1. CsBeCl₃ (C2/m), I_Cl defect (3-fold site), 1 of 18 replaced: HSE06 calculated largest spacing between adjacent energy levels near the Fermi level 5.984 eV, calculated HOMO-LUMO energy gap ΔEHL 5.984 eV
2. LiLa₂FeO₆ (R3̄), Au_Fe defect, 1 of 4 replaced: HSE06 (remark: not the ground state) calculated largest spacing between adjacent energy levels near the Fermi level 2.662 eV, calculated HOMO-LUMO energy gap ΔEHL 2.662 eV, net spin magnetization integrated over the cell 9 Bohr magnetons, max. atomic spin moment ms 2.723 Bohr magnetons
3. SnZnSeTe (Cm), V_Se⁰ defect, periodic cell with 36 atoms: HSE06 calculated largest spacing between adjacent energy levels near the Fermi level 0.658 eV, calculated HOMO-LUMO energy gap ΔEHL 0.658 eV
4. InSbSe3, sheet: r²SCAN calculated largest spacing between adjacent energy levels near the Fermi level 0.991 eV, calculated HOMO-LUMO energy gap ΔEHL 0.991 eV
5. Mg2Si2P3As (C2): PBEsol+D3 calculated largest spacing between adjacent energy levels near the Fermi level 1.224 eV, calculated HOMO-LUMO energy gap ΔEHL 1.224 eV
6. SrBi₂O₄ (C2/m), Na_Bi defect (site 2 of 2), 1 of 8 replaced: HSE06 (remark: doubtful: the moment doesn't fit the electron count, so bands are partly filled on this k-mesh) calculated largest spacing between adjacent energy levels near the Fermi level 1.756 eV, calculated HOMO-LUMO energy gap ΔEHL 0.000 eV, net spin magnetization integrated over the cell 1 Bohr magnetons, max. atomic spin moment ms 0.715 Bohr magnetons
7. LuSi2NbO8 (I-4), neutral Si vacancy (site 1 of 2), 60-atom cell: EV93 (remark: doubtful) calculated largest spacing between adjacent energy levels near the Fermi level 1.910 eV
8. FrRuF₆ (R3̄m), V_F⁰ defect, periodic cell with 24 atoms: r²SCAN+D3(BJ)-ATM (remark: doubtful) calculated largest spacing between adjacent energy levels near the Fermi level 0.699 eV
9. Ag₂CuPO₄ (P1), V_Ag⁰ defect (5-fold site), periodic cell with 32 atoms: PBEsol calculated largest spacing between adjacent energy levels near the Fermi level 0.246 eV, calculated HOMO-LUMO energy gap ΔEHL 0.000 eV
10. ordered Ge₀.₆Si₀.₄ (C2/c), Ge_Si⁰ defect (next to 4 Ge), periodic cell with 50 atoms: HSE06 calculated largest spacing between adjacent energy levels near the Fermi level 0.970 eV, calculated HOMO-LUMO energy gap ΔEHL 0.970 eV [measured: Ge0.6Si0.4 (alloy, amorphous): optical gap 1.53 eV (film, hydrogenated (about 10 at.% H), E04 gap (absorption 10^4 cm-1), photothermal deflection spectroscopy)]
11. K₂FeC₄O₄ (Fddd): DD-r²SCANH calculated largest spacing between adjacent energy levels near the Fermi level 6.279 eV, calculated HOMO-LUMO energy gap ΔEHL 6.279 eV
12. Bi₃PS₃ (P2₁/m), Cl_S defect (site 2 of 3), 1 of 12 replaced: HSE06 calculated largest spacing between adjacent energy levels near the Fermi level 0.879 eV, calculated HOMO-LUMO energy gap ΔEHL 0.000 eV
13. LiCa3SbO6 (R-3c), Zn substituting for Ca, 1 in 12: HSE06 calculated largest spacing between adjacent energy levels near the Fermi level 5.040 eV, calculated HOMO-LUMO energy gap ΔEHL 5.040 eV
14. tetragonal zircon bismuth vanadate (I4₁/amd): LDA+U calculated largest spacing between adjacent energy levels near the Fermi level 2.831 eV, calculated HOMO-LUMO energy gap ΔEHL 2.831 eV
15. MgCdZn2O4 (Pm), N substituting for O (next to 2 Cd, 1 Mg and 1 Zn), 25% N: WC calculated largest spacing between adjacent energy levels near the Fermi level 0.244 eV, calculated HOMO-LUMO energy gap ΔEHL 0.000 eV
16. In₂AlP₃ (C222₁), Hg_In defect (site 1 of 2), 1 of 8 replaced: HSE06 calculated largest spacing between adjacent energy levels near the Fermi level 1.930 eV, calculated HOMO-LUMO energy gap ΔEHL 0.000 eV
17. Cd2Zn3SSe4 (R3m): LDA calculated largest spacing between adjacent energy levels near the Fermi level 0.556 eV, calculated HOMO-LUMO energy gap ΔEHL 0.556 eV
18. RbH₃O₂ (Cmc2₁), Cs_Rb defect, 1 of 6 replaced: DD-r²SCANH calculated largest spacing between adjacent energy levels near the Fermi level 8.402 eV, calculated HOMO-LUMO energy gap ΔEHL 8.402 eV
19. demicheleite-(Cl) (BiSCl) (Pnma), neutral Ar interstitial, 24-atom cell: r²SCAN+D4 calculated largest spacing between adjacent energy levels near the Fermi level 2.150 eV, calculated HOMO-LUMO energy gap ΔEHL 2.150 eV [measured: undoped BiSCl (Pnma): band gap 1.89 eV (experimental value quoted from Springer Materials)]
20. NaBS₂ (sodium metathioborate) (R3̄c): HISS calculated largest spacing between adjacent energy levels near the Fermi level 4.045 eV, calculated HOMO-LUMO energy gap ΔEHL 4.045 eV
21. MgCdZn₄Te₆ (P3m1): HSE06 calculated largest spacing between adjacent energy levels near the Fermi level 1.881 eV, calculated HOMO-LUMO energy gap ΔEHL 1.881 eV
22. CsICl₆ (R3̄m): LDA calculated largest spacing between adjacent energy levels near the Fermi level 2.072 eV, calculated HOMO-LUMO energy gap ΔEHL 2.072 eV
23. Ga5AlP5As (P1), neutral P-on-Ga antisite (site 4 of 5), 24-atom cell: HSE06 calculated largest spacing between adjacent energy levels near the Fermi level 0.598 eV, calculated HOMO-LUMO energy gap ΔEHL 0.000 eV
24. ordered Ge₀.₇₅Si₀.₂₅ (P3), Sb_Si defect (site 1 of 3), 16.7% Sb doping: HSE06 calculated largest spacing between adjacent energy levels near the Fermi level 0.448 eV, calculated HOMO-LUMO energy gap ΔEHL 0.000 eV
25. ordered In₀.₃₇₅Ga₀.₂₅Al₀.₃₇₅As (P222), Cd_In defect (site 2 of 3), 1 of 6 replaced: DD-PBE0 (remark: doubtful: the moment doesn't fit the electron count, so bands are partly filled on this k-mesh) calculated largest spacing between adjacent energy levels near the Fermi level 0.730 eV, calculated HOMO-LUMO energy gap ΔEHL 0.000 eV, net spin magnetization integrated over the cell 0.500 Bohr magnetons, max. atomic spin moment ms 0.055 Bohr magnetons
26. Cs₂CdNiF₆ (Fm3̄m): HLE16 (remark: not the ground state; doubtful) calculated largest spacing between adjacent energy levels near the Fermi level 3.169 eV
27. Ga₂Se₂Te (Cc): DD-RSH-CAM calculated largest spacing between adjacent energy levels near the Fermi level 2.321 eV, calculated HOMO-LUMO energy gap ΔEHL 2.321 eV
28. CsRbTl2I4 (P2/m), neutral Cs-on-Rb antisite, 32-atom cell: r²SCAN+rVV10 calculated largest spacing between adjacent energy levels near the Fermi level 3.269 eV, calculated HOMO-LUMO energy gap ΔEHL 3.269 eV
29. NaPdPS₄ (Fmmm), P_S⁰ defect, periodic cell with 28 atoms: B1WC calculated largest spacing between adjacent energy levels near the Fermi level 1.375 eV, calculated HOMO-LUMO energy gap ΔEHL 1.375 eV, net spin magnetization integrated over the cell 1 Bohr magnetons, max. atomic spin moment ms 0.294 Bohr magnetons
30. ZrNCl (zirconium nitride chloride), two-dimensional crystal: optB88-vdW calculated largest spacing between adjacent energy levels near the Fermi level 1.811 eV, calculated HOMO-LUMO energy gap ΔEHL 1.811 eV
31. ordered Mg₀.₂Zn₀.₈Se₀.₈Te₀.₂ (Cm), V_Se⁰ defect (site 4 of 4), periodic cell with 30 atoms: r²SCAN+SOC calculated largest spacing between adjacent energy levels near the Fermi level 2.011 eV, calculated HOMO-LUMO energy gap ΔEHL 2.011 eV
32. Ca2VN3 (Cmc21), Mo substituting for V, 1 in 6: HISS (remark: doubtful) calculated largest spacing between adjacent energy levels near the Fermi level 1.854 eV